Calculated properties

Crystal	Symmetry	System	Functional	Remark	Result	experiment
W$_{2}$ThLaB$_{8}$	Amm2	-0.75% equibiaxial strain in (001)	r2SCAN meta-GGA	-	atomic volume 11.3 Å³/atom	-
Pt$_{3}$Pd$_{3}$FeMn	Amm2	-	DFT (PBEsol)	-	atomic volume 14.3 Å³/atom	-
Ge2S2TeSe	-	sheet, -1.6% biaxial strain in its plane	MACE-MPA-0 (machine-learned potential)	-	energy difference ΔE with respect to the unstrained lattice 5.853 meV per atom; mean in-plane stress (σ$_{xx}$ + σ$_{yy}$)/2 (negative in compression) -1.654 N/m	-
lithium aluminate	P4$_{1}$2$_{1}$2	-0.8% equibiaxial strain in (001)	rigid-ion Morse (force field)	-	atomic volume 9.9 Å³/atom	unstrained LiAlO2 (P41212): volume = 10.43 Å³/atom (345 K, diffraction)
SrPbTiSnO6	R3m	+0.75% uniaxial strain along [0001]	DFT (PBE)	doubtful	harmonic average of the effective mass of holes over crystal directions 1.356 m_e	-
Li$_{5}$PS$_{4}$Cl$_{2}$	Amm2	uniaxially strained by -0.75% along [010]	r2SCAN meta-GGA	-	average electron effective mass 1.17 m_e	-
MoTaO$_{4}$	P$\bar{6}$m2	-	rev-vdW-DF2	-	theoretical density 7.897 g/cm³; average nearest-neighbor distance ⟨d$_{NN}$⟩ 2.060 angstrom; unit-cell parameter a 2.896 angstrom; unit cell dimension c 9.867 angstrom; ⟨d⟩ from the O site to its 3 NNs 2.060 angstrom	-
Ga2TeSe	P63mc	-3% biaxial strain in the (0001) plane	PBE0@PBE	-	computed E$_{g}$ (direct) 2.300 eV	GaTe0.5Se0.5 (alloy, monoclinic, C2/m): band gap = 1.8 eV (nanostructure, photoluminescence)
WHfO$_{5}$	I4mm	-	LDA+U	-	atomic volume 18.9 Å³/atom	-
NbTiSi4	Amm2	-	DFT-LDA	-	density of electronic states g(E) within roughly 0.2 eV on either side of the Fermi level 0.406 states/eV per atom	-
germanium	-	-	LAK	-	atomic volume 24.3 Å³/atom	volume = 22.63 Å³/atom (diffraction)
Cu6P3As	R-3m	-	DFT (PBEsol)	-	E$_{f}$ 0.11 eV per atom	-
AgLi$_{3}$	Fm$\bar{3}$m	+1.6% equibiaxial strain in (001)	BLYP	-	lowest optical-branch frequency at the BZ center (negative for an imaginary mode) 123.2 cm-1	-
ordered In$_{0.25}$Ga$_{0.75}$Te$_{0.25}$Se$_{0.75}$	P3m1	-	PBE+D3(BJ)	-	average electron effective mass 0.08 m_e	-
Ti$_{3}$WC$_{4}$	R$\bar{3}$m	-0.8% equibiaxial strain in (10$\bar{1}$0)	DFT (PBEsol)	-	density of electronic states g(E) within roughly 0.2 eV on either side of the Fermi level 0.271 states/eV per atom; energy difference ΔE with respect to the unstrained lattice 2.622 meV per atom; mean in-plane stress σ$_{∥}$ (positive = tensile) -5.208 GPa	-
Lu$_{2}$Si$_{3}$N$_{4}$O$_{3}$	P$\bar{4}$2$_{1}$m	-	MACE-MPA-0 (machine-learned potential)	-	E$_{f}$ -2.19 eV per atom	-